Simulation summary

formula & space group & system & theory & remark & result & expt. \\
\hline
SiSn & P63/mmc & - & GFN1-xTB (tight binding) & - & mean atomic volume 27.2 Å^3/atom & - \\
InAlSb2 & R3m & at 4 GPa & GGA-PBE & - & mean atomic volume 30.7 Å^3/atom & - \\
AlB5As6 & Amm2 & - & r2SCAN+rVV10 & doubtful & DOS within ~0.4 eV of E$_F$ 0.055 states/eV per atom & - \\
β-quartz silicon dioxide & - & +1.6% biaxial strain in (0001), no Poisson relaxation & Vashishta (force field) & without LO-TO splitting & highest Γ-point phonon frequency 550 1/cm & unstrained SiO2 (P42/mnm): highest zone-centre phonon 966.2 cm⁻¹ (Raman) \\
GaAlNAs & Cm, #8 & Cm-type order, 56% pairs of dissimilar atoms & r²SCAN & - & mean atomic volume 16.3 Å^3/atom & - \\
rock-salt PbSe & Fm-3m & - & GGA-PBE & - & lattice constant a 6.209 Å; ρ 7.942 g/cm3; mean distance to the closest neighbouring atom 3.104 Å & a = 6.14 Å (cubic), density 8.269 g/cm³ (clausthalite, X-ray) \\
FeSr$_2$O$_3$Cl & P4/nmm, #129 & -1.5% strain applied along the [110] axis & GGA-PBEsol & - & avg. transverse strain ε$_T$ 0.448 % & - \\
ordered In$_{0.5}$Ga$_{1.5}$O$_3$ & Cm, #8 & - & GGA-PBEsol & - & lattice constant a 12.60 Å; lattice constant b 3.141 Å; cell parameter along the c axis 5.942 Å; ρ 6.088 g/cm3; mean distance to the closest neighbouring atom 1.888 Å; cell angle beta (conventional cell) 103.0 degrees & - \\
WTi2ReS8 & #187 & - & LDA & - & largest atomic spin magnetic moment 0.000 Bohr magnetons & - \\
In2Ge2O7 & Fd-3m & - & GGA-PBEsol & - & lattice constant a 9.766 Å; ρ 6.944 g/cm3; mean distance to the closest neighbouring atom 1.953 Å; shortest In nearest-neighbour distance 2.114 Å; longest In bond length in the first coordination shell 2.114 Å & - \\
Pb2Sb2O5 & P-3m1 & - & r2SCAN+rVV10 & - & formation energy per atom -0.93 eV/atom & - \\
Ta$_2$O$_5$ (tantalum(V) oxide) & Pmmn, #59 & -0.5% strain applied along the [001] axis & SevenNet-0 (machine-learned potential) & doubtful & mean atomic volume 14.1 Å^3/atom & unstrained Ta2O5 (Pmmm): volume 12.73 Å³/atom (diffraction) \\
ZrCa$_3$CAs$_2$ & P$\bar{6}$m2, #187 & - & GGA-PBEsol & - & ρ 3.735 g/cm3; mean distance to the closest neighbouring atom 2.610 Å; lattice constant a 4.135 Å; cell parameter along the c axis 11.21 Å; avg. NN distance at the Zr site (3 neighbors) 2.387 Å & - \\
silver tin lead oxide Ag$_5$SnPbO$_6$ & P312, #149 & - & MACE-MPA-0 (machine-learned potential) & - & mean atomic volume 15.2 Å^3/atom & - \\
MoCl$_3$ (molybdenum trichloride) & - & 2D form, both in-plane lattice constants changed by +3.6% & GGA-PBEsol & - & IP 5.32 eV & - \\
ordered Hg$_{0.25}$Zn$_{0.75}$S & P3m1, #156 & - & GW (G₀W₀@PBEsol) & - & calculated smallest direct gap 1.397 eV & - \\
BiSbI6 & - & sheet & HSE & - & electron affinity χ 3.73 eV & - \\
1T'-molybdenum ditelluride & - & ε$_{biax}$ = +1% in the (001) plane & PBE+D3(BJ) & - & DOS within ~0.4 eV of E$_F$ 0.373 states/eV per atom; E(ε) − E(0) 2.243 meV/atom; mean in-plane normal stress in the tension-positive convention 1.511 GPa & - \\
cubic ReO3 & Pm-3m & +1.5% biaxial strain in the (110) plane & PW91 & doubtful & DOS within ~0.2 eV of E$_F$ 0.228 states/eV per atom & - \\
BiSb$_3$Se$_2$Te$_4$ & - & 2D form & HSE & - & IP 5.21 eV & - \\
ordered Zr$_{0.5}$Ti$_{0.5}$N & P4/mmm, #123 & +0.5% strain applied along the [001] axis & PET-OMat-S (machine-learned potential) & without LO-TO splitting & highest Γ-point phonon frequency 538 1/cm & - \\
intermetallic MnCrTi$_2$ & Fm$\bar{3}$m, #225 & - & LDA & - & mean atomic volume 12.6 Å^3/atom & - \\
GeBi$_2$Te$_4$ & - & 2D form & PBE0@PBE & - & electron affinity χ 3.73 eV & - \\
cubic BaTiO3 & Pm-3m & - & LDA & - & calculated band gap 1.72 eV & band gap 3.41 eV (thermal gap from high-temperature equilibrium conductivity (above 600 C), conductivity minimum vs PO2) \\
indium aluminum antimonide In$_2$AlSb$_3$ & C222$_1$, #20 & - & r²SCAN & - & bulk modulus B 47 GPa & - \\
GeSSe & Cc, #9 & - & LDA & - & ρ 4.321 g/cm3; mean distance to the closest neighbouring atom 2.270 Å & GeSSe (β): density 3.6 g/cm³ (phase obtained by shock compression) \\
yttrium scandium nitride Y$_2$Sc$_3$N$_5$ & R$\bar{3}$m, #166 & -3% strain applied along the [0001] axis & GGA-PBEsol & - & E(ε) − E(0) 12.49 meV/atom; stress along the uniaxial loading direction (positive for tension) -10.42 GPa & - \\
hcp aluminum & P6$_3$/mmc, #194 & - & GGA-PBE & - & mean atomic volume 16.6 Å^3/atom & Al (Fm-3m): volume 16.41 Å³/atom (diffraction) \\
ordered Ge$_{0.75}$Si$_{0.25}$ & R3m, #160 & - & RPBE & - & calculated band gap 0.24 eV & - \\
potassium lanthanum titanium oxide KLaTi$_2$O$_6$ & Amm2, #38 & -2% strain applied along the [001] axis & PBEsol+U & - & calculated smallest direct gap 2.470 eV & - \\
tin lead germanide SnPbGe$_2$ & P$\bar{4}$m2, #115 & +0.75% strain applied along the [100] axis & MACE-MPA-0 (machine-learned potential) & - & E(ε) − E(0) 0.223 meV/atom; stress along the uniaxial loading direction (positive for tension) 0.309 GPa & - \\
ordered GaP$_{0.75}$Sb$_{0.25}$ & Amm2, #38 & +1% strain applied along the [100] axis & GGA-PBEsol & doubtful: the gap is so narrow that the bands may be crossed or inverted & calculated band gap 0.13 eV & - \\